Calculated properties

Experimentally, ZnWO4 (P2/c) has a = 4.693, b = 5.721, c = 4.928 Å (diffraction, on the paper's own axes).
Task: estimate the MS2 result for ZnWO4 (P2/c).
Answer: a-axis lattice constant 4.667 Å, length of lattice vector b 5.718 Å, unit cell dimension c 4.897 Å and crystallographic angle β 90.77 °

Experiment gives LiF (Fm-3m) a longitudinal speed of sound of 7.323 km/s (isotropic speed), a transverse speed of sound of 4.29 km/s (298 K) and a Debye temperature of 732 K (calorimetric, low-temperature limit).
Task: estimate the DFT (PBEsol) result for LiF (Fm-3m).
Answer: longitudinal sound velocity 7.27 km/s, shear sound velocity 4.41 km/s and T_Debye 721 K

Experimentally, BaSm2CuO5 (Pnma) has a volume of 14.42 Å³/atom (diffraction).
Q: What does r²SCAN+D4 give for BaSm2CuO5 (Pnma)?
A: The volume is 14.3 Å3/atom.

In experiments on MgWO4 (P2/c), the refractive index is 1.988 (at 633 nm, least principal value, prism coupler).
Q: What does PBE+U give for wolframite-type MgWO4 (remark: of the electrons alone, at long wavelengths)?
A: The RI is 2.06 and the refractive index anisotropy (Δn) is 0.218.

Task: estimate the r²SCAN0 result for La2MgTiO6 (P21/c).
Answer: clamped-ion dielectric permittivity ε(∞) 4.28

Experimentally, FeS2 (Pa-3) has a C44 of 105.5 GPa (pyrite, single crystal).
Task: estimate the BEEF-vdW result for pyrite FeS2 (Pa-3).
Answer: C33 367 GPa, C44 106 GPa and C66 106 GPa

In the lab, NaInO2 (R-3m) shows a band gap of 3.9 eV (rhombohedral delafossite, powder, diffuse reflectance spectroscopy).
Task: estimate the hybrid DFT (HSE06) result for NaInO2 (R-3m) (structure relaxed at the r²SCAN level).
Answer: theoretical band gap Eg 3.59 eV

Measurements on BaSi2O5 (Pnma) find a volume of 15.05 Å³/atom (diffraction).
Task: estimate the BLYP result for sanbornite (BaSi2O5).
Answer: volume 16.2 Å3/atom